First-principles data

C24H16N2 (P21/c) by r2SCAN+rVV10 => volume 9.1 Å³ per atom; vs observed: volume = 9.37 Å³/atom (113 K, diffraction)
Lu2C2N4O (C2/c, No. 15), -1% biaxial strain in the (001) plane by r²SCAN => E_strained − E_unstrained 2.158 meV per atom, average in-plane stress (σ_xx + σ_yy)/2 (tensile > 0) -2.495 GPa
CuAlSnSe4 (Imma) by PET-OMat-S (machine-learned potential) => compression modulus 62 GPa
Ti5Pt (Cmmm) by r²SCAN => lattice parameter along the a axis 4.363 Å, lattice parameter b 13.77 Å, lattice constant c 3.281 Å, density 7.322 g/cm³, average nearest-neighbor distance ⟨d_NN⟩ 2.728 Å, shortest Ti–neighbor distance in the first coordination shell 2.717 Å
Sn3Ge4SeTe6 (C2/m, No. 12) by r²SCAN (remark: doubtful: the gap is so narrow that the bands may be inverted) => CBM effective mass 0.07 mₑ
TaZnAl2 (I4/mmm) by PBEsol (remark: without LO-TO splitting) => highest phonon wavenumber at q = 0 (without LO–TO splitting) 352 cm^-1
Rh5NiMo4Mg2 (I4/mmm, No. 139), -2% biaxial strain in the (001) plane by GAM => electronic density of states near the Fermi level (within about 0.4 eV) 0.702 states/eV per atom
LuLiO2 (I41/amd, No. 141) by PBEsol => CBM effective mass 0.42 mₑ
FeRhCaAsP (Imm2, No. 44) by HSE06 => electronic density of states near the Fermi level (within about 0.2 eV) 0.286 states/eV per atom
Ni2Co3Y (P6/mmm, No. 191), spins up-up-down by r²SCAN => magnetization M 0.41 μB per atom
W2Hf5 (R-3m, No. 166) by r²SCAN => volume 20.1 Å³ per atom
CuTi6P2 (P-62m, No. 189) by r²SCAN => formation enthalpy -0.78 eV per atom
antiperovskite SnSr3O (Pm-3m, No. 221) by r²SCAN => volume 27.3 Å³ per atom
MnCoNiAu6 (Cm) by r2SCAN+rVV10 (remark: doubtful: it includes the strain energy of another functional's geometry) => formation enthalpy -0.02 eV per atom
ordered Zn0.4Cd0.6S0.6Se0.4 (Imm2, No. 44) by HSE06 => density 4.907 g/cm³, average nearest-neighbor distance ⟨d_NN⟩ 2.477 Å, lattice parameter along the a axis 4.075 Å, lattice parameter b 4.094 Å, lattice constant c 29.29 Å, Zn-site bond length averaged over the 4 nearest neighbours 2.410 Å
Ga2Al2N3As (P3m1, No. 156), -2.4% uniaxial strain along [0001] by LDA => electronic density of states near the Fermi level (within about 0.2 eV) 0.089 states/eV per atom
MoNa3O4 (I-42m, No. 121) by r²SCAN => magnetization M 0.12 μB per atom
SnAg3 (P63/mmc, No. 194) by r2SCAN-L => electronic density of states near the Fermi level (within about 0.2 eV) 0.271 states/eV per atom, total energy with respect to the Pmmn structure 6.42 meV per atom
NiRh5Ir4 (P4/mmm, No. 123), -0.5% uniaxial strain along [001] by mBEEF => electronic density of states near the Fermi level (within about 0.2 eV) 1.136 states/eV per atom
InWV (P3m1, No. 156) by rev-vdW-DF2 => electronic density of states near the Fermi level (within about 0.2 eV) 0.304 states/eV per atom, mean magnitude of the group velocity on the Fermi surface 4.599 10⁵ m/s
In2Ag2Cu4Pd (C2/m, No. 12) by HSE06 (remark: doubtful: it relaxed to a cell whose proportions differ from the given one's by over 8%) => volume 15.7 Å³ per atom
CuCsBr3 (I4/mmm, No. 139), +2.4% uniaxial strain along [001] by PBEsol => volume 29.7 Å³ per atom; vs observed: unstrained CuCsBr3 (C2221): volume = 30.98 Å³/atom (diffraction)
La2S2Te (Immm, No. 71) by PET-OMat-S (machine-learned potential) => formation enthalpy -2.00 eV per atom
PbSrBa2S4 (P2/m, No. 10), on the lattice of Ba2SrCaS4 by r²SCAN => Debye temperature from elastic wave velocities 262.5 K